Simulation summary

compound & symmetry & system & theory & remark & result & expt. \\
\hline
Ca2CdPSb & Cmc21 & - & GGA-PBEsol & - & directional harmonic mean hole mass ⟨1/m$_{h}$*⟩⁻¹ 0.441 m_e & - \\
Sc$_{2}$BiSbTe$_{6}$ & Cm & - & TASK & - & directional harmonic mean hole mass ⟨1/m$_{h}$*⟩⁻¹ 0.387 m_e & - \\
Cs$_{2}$KIrO$_{6}$ & Fm$\bar{3}$m & - & r²SCAN & doubtful & directional harmonic mean hole mass ⟨1/m$_{h}$*⟩⁻¹ 5.375 m_e & - \\
SnPtO4 & I41md & - & r²SCAN & - & directional harmonic mean hole mass ⟨1/m$_{h}$*⟩⁻¹ 2.097 m_e & - \\
In$_{2}$SbAsS$_{6}$Se$_{2}$ & P1 & - & r²SCAN & - & directional harmonic mean hole mass ⟨1/m$_{h}$*⟩⁻¹ 0.998 m_e & - \\
Ca6SO2I6 & P-31m & - & DFT-LDA & - & directional harmonic mean hole mass ⟨1/m$_{h}$*⟩⁻¹ 0.551 m_e & - \\
Mo$_{3}$S$_{4}$Se$_{2}$ & Cm & ε$_{biax}$ = +3% in the (001) plane & r²SCAN+D3(BJ) & - & directional harmonic mean hole mass ⟨1/m$_{h}$*⟩⁻¹ 0.757 m_e; elastic strain energy 11.00 meV per atom; average in-plane stress (σ$_{xx}$ + σ$_{yy}$)/2 (tensile > 0) 3.005 GPa & - \\
Ga$_{2}$Sb$_{2}$Te$_{5}$Se & P1 & - & HSE & doubtful & directional harmonic mean hole mass ⟨1/m$_{h}$*⟩⁻¹ 0.471 m_e & - \\
Pb$_{3}$Ti$_{2}$SnO$_{9}$ & Cm & - & r²SCAN & - & directional harmonic mean hole mass ⟨1/m$_{h}$*⟩⁻¹ 0.665 m_e & - \\
C$_{3}$BrN & P2$_{1}$/m & external pressure of 4 GPa & rev-vdW-DF2 & doubtful & directional harmonic mean hole mass ⟨1/m$_{h}$*⟩⁻¹ 0.996 m_e & - \\
SrY$_{2}$Cl$_{8}$ & P4/mmm & - & r²SCAN & - & directional harmonic mean hole mass ⟨1/m$_{h}$*⟩⁻¹ 1.119 m_e; shear modulus (VRH average) 16.76 GPa; Young's modulus E in the Hill approximation 44.03 GPa; elastic constant C$_{11}$ 105.8 GPa; elastic constant C$_{12}$ 19.00 GPa & - \\
nitrogen & C2/m & external pressure of 2 GPa & GLLB-SC & doubtful: the differences between the cells may be largely numerical noise or rounding & directional harmonic mean hole mass ⟨1/m$_{h}$*⟩⁻¹ 4.887 m_e & - \\
InAlP$_{2}$ & P$\bar{4}$m2 & - & DFT-LDA & - & directional harmonic mean hole mass ⟨1/m$_{h}$*⟩⁻¹ 0.229 m_e & - \\
Y2Si2O7 & Fd-3m & +1% uniaxial strain along [110] & GGA-PBEsol & doubtful & directional harmonic mean hole mass ⟨1/m$_{h}$*⟩⁻¹ 1.464 m_e & - \\
Al$_{5}$InP$_{2}$As$_{4}$ & P3m1 & - & r²SCAN & - & directional harmonic mean hole mass ⟨1/m$_{h}$*⟩⁻¹ 0.314 m_e & - \\
C18H12P4 & P-1 & - & rVV10 & - & directional harmonic mean hole mass ⟨1/m$_{h}$*⟩⁻¹ 1.431 m_e & - \\
GeIBr & C2/m & - & TASK & doubtful & directional harmonic mean hole mass ⟨1/m$_{h}$*⟩⁻¹ 1.622 m_e & - \\
C$_{13}$H$_{12}$N$_{2}$O$_{2}$ & P$\bar{1}$ & - & r²SCAN+D4 & doubtful & directional harmonic mean hole mass ⟨1/m$_{h}$*⟩⁻¹ 4.328 m_e & - \\
Na2ZnSiSe4 & I-4 & at 2 GPa & AM05 & - & directional harmonic mean hole mass ⟨1/m$_{h}$*⟩⁻¹ 0.508 m_e & - \\
tungsten disulfide & P$\bar{6}$m2 & external pressure of 3 GPa & rVV10 & - & directional harmonic mean hole mass ⟨1/m$_{h}$*⟩⁻¹ 0.820 m_e & WS2 (single-layer 2H, P63/mmc): hole mass 0.45 m_e (monolayer, doped, 85 K, ARPES) \\
Ga$_{7}$AlTe$_{2}$Se$_{6}$ & P3m1 & - & AK13 & - & directional harmonic mean hole mass ⟨1/m$_{h}$*⟩⁻¹ 0.647 m_e & - \\
CH4N2Se & Pmc21 & +5.4% shear strain between [100] and [001] & r²SCAN & - & directional harmonic mean hole mass ⟨1/m$_{h}$*⟩⁻¹ 1.190 m_e & - \\
Na$_{4}$K$_{2}$I$_{5}$Cl & C2/m & - & GGA-PBEsol & - & directional harmonic mean hole mass ⟨1/m$_{h}$*⟩⁻¹ 0.894 m_e & - \\
CsKTeSe & P3m1 & - & GGA-PBEsol & doubtful & directional harmonic mean hole mass ⟨1/m$_{h}$*⟩⁻¹ 1.526 m_e & - \\
ScBiS3 & R3c & +1% biaxial strain in the (0001) plane & GGA-PBEsol & doubtful: two programs disagree under PBEsol & directional harmonic mean hole mass ⟨1/m$_{h}$*⟩⁻¹ 0.955 m_e & - \\
C$_{10}$H$_{8}$Cl$_{2}$CuI$_{2}$N$_{2}$ & P$\bar{1}$ & - & r²SCAN+D3(BJ) & - & directional harmonic mean hole mass ⟨1/m$_{h}$*⟩⁻¹ 1.938 m_e; largest single-site spin moment (m$_{max}$) 0.595 μB & - \\
ZnSi$_{2}$O$_{5}$ & C2/c & - & GGA-PBEsol & - & directional harmonic mean hole mass ⟨1/m$_{h}$*⟩⁻¹ 2.049 m_e & - \\
carbon ditelluride & Pbcn & external pressure of 0.5 GPa & DFT-LDA & - & directional harmonic mean hole mass ⟨1/m$_{h}$*⟩⁻¹ 0.340 m_e & - \\
BaSr$_{2}$MgAs$_{2}$O & I4mm & in the BaSr$_{2}$MgSb$_{2}$O lattice & GGA-PBEsol & doubtful & directional harmonic mean hole mass ⟨1/m$_{h}$*⟩⁻¹ 0.388 m_e & - \\
Cs$_{2}$CuAuCl$_{2}$Br$_{4}$ & I4/mmm & under uniaxial strain of -1% in the [100] direction & HSE & doubtful & directional harmonic mean hole mass ⟨1/m$_{h}$*⟩⁻¹ 0.433 m_e & - \\
Bi$_{4}$As$_{2}$Se$_{3}$ & P$\bar{3}$m1 & - & r²SCAN+D4 & - & directional harmonic mean hole mass ⟨1/m$_{h}$*⟩⁻¹ 0.424 m_e & - \\
Cd$_{2}$TaN$_{3}$ & C2/m & - & HSE & doubtful & directional harmonic mean hole mass ⟨1/m$_{h}$*⟩⁻¹ 0.659 m_e & - \\